First-principles data

Task: estimate the r2SCAN result for Cs3Ta(O2)4 in I-42m (remark: signs depend on the cell's orientation).
Answer: e14 coefficient -0.06 C/m² and e36 coefficient -0.21 C/m²

Task: estimate the r2SCAN + SOC result for n-type carriers in RhSbS in P2_13 (remark: The undoped crystal's own electrons and holes change the coefficient by 10 μV/K or more up to 10¹⁹ per cm³ at 900 K, and the second set's often at heavier doping and lower temperature too. Those values hang on the gap, and on giving electrons and holes the same relaxation time. r2SCAN usually makes a gap too narrow. HSE06 gives these bands a gap of 1.43 eV).
Answer: S at carrier concentration 1e+18 cm⁻³ and T = 600 K -786 μV/K, S at carrier concentration 1e+19 cm⁻³ and T = 600 K -589 μV/K, S at carrier concentration 1e+20 cm⁻³ and T = 600 K -391 μV/K and S at carrier concentration 1e+21 cm⁻³ and T = 600 K -196 μV/K

Q: What does r2SCAN + SOC give for Ga3AsSe3 in Cm (remark: The undoped crystal's own electrons and holes change the coefficient by 10 μV/K or more up to 10¹⁸ per cm³ at 900 K, and the second set's often at heavier doping and lower temperature too. Those values hang on the gap, and on giving electrons and holes the same relaxation time. r2SCAN usually makes a gap too narrow. HSE06 gives these bands a gap of 1.31 eV)?
A: The relaxation-time-normalized electrical conductivity of the undoped crystal along its most conductive axis at 600 K is 0.0036 ×10¹⁸ per Ω m s, the relaxation-time-normalized electrical conductivity of the undoped crystal along its most conductive axis at 900 K is 0.086 ×10¹⁸ per Ω m s, the σ_2/τ (undoped, 600 K) is 0.0025 ×10¹⁸ per Ω m s, the σ_2/τ (undoped, 900 K) is 0.058 ×10¹⁸ per Ω m s, the relaxation-time-normalized conductivity at 600 K (undoped, third-highest principal value) is 0.0013 ×10¹⁸ per Ω m s and the relaxation-time-normalized conductivity at 900 K (undoped, third-highest principal value) is 0.028 ×10¹⁸ per Ω m s.

Task: estimate the HSE06 result for the XPS O 1s signal of Sr3V2O8 in R-3m.
Answer: binding energy below the valence band edge 526.32 eV

Q: What does r2SCAN+U give for LaCrIrO6 in P-31c (at 600 K)?
A: The frequency at 50% cumulative lattice thermal conductivity for 100 nm grains is 69 cm⁻¹ and the frequency at 90% cumulative lattice thermal conductivity for 100 nm grains is 281 cm⁻¹.

Task: estimate the r2SCAN result for CsUO3Cl in P2_1/m.
Answer: root-mean-square displacement of Cs along one axis at 0 K 0.049 Å, root-mean-square displacement of U along one axis at 0 K 0.031 Å, root-mean-square displacement of O along one axis at 0 K 0.068 Å and root-mean-square displacement of Cl along one axis at 0 K 0.064 Å

Task: estimate the r2SCAN result for Al(SO4)(OH) in C2/c.
Answer: volume per atom 9.6 Å3/atom

Task: estimate the r2SCAN + SOC result for valence-band holes in CsAuSe3 in C2/c (remark: The undoped crystal's own electrons and holes change the coefficient by 10 μV/K or more up to 10¹⁸ per cm³ at 900 K, and the second set's often at heavier doping and lower temperature too. Those values hang on the gap, and on giving electrons and holes the same relaxation time. r2SCAN usually makes a gap too narrow. HSE06 gives these bands a gap of 1.71 eV).
Answer: S at carrier concentration 1e+18 cm⁻³ and T = 600 K 635 μV/K, S at carrier concentration 1e+19 cm⁻³ and T = 600 K 438 μV/K, S at carrier concentration 1e+20 cm⁻³ and T = 600 K 250 μV/K and S at carrier concentration 1e+21 cm⁻³ and T = 600 K 112 μV/K

Q: What does r2SCAN give for WP2 in C2/m?
A: The volume per atom is 14.7 Å3/atom.
Experiment gives it a volume of 14.60 Å³/atom (diffraction).

Q: What does r2SCAN + SOC give for valence-band holes in Ti3Sn7O20 in Cmmm?
A: The S at carrier concentration 1e+18 cm⁻³ and T = 900 K is 701 μV/K, the S at carrier concentration 1e+19 cm⁻³ and T = 900 K is 503 μV/K, the S at carrier concentration 1e+20 cm⁻³ and T = 900 K is 307 μV/K and the S at carrier concentration 1e+21 cm⁻³ and T = 900 K is 133 μV/K.

Q: What does r2SCAN give for Ag2CuF6 in P2_1/c (remark: without LO-TO splitting)?
A: The maximum zone-center phonon frequency (no LO-TO splitting) is 480 cm⁻¹.

Task: estimate the r2SCAN+U result for Bi2NiMnO6 in C2/c (at a temperature of 600 K).
Answer: median mean free path of heat-carrying phonons 8.0 nm, median group velocity v_g of the heat carriers 2.3 km/s and median phonon lifetime (heat-carrying modes) 4.2 ps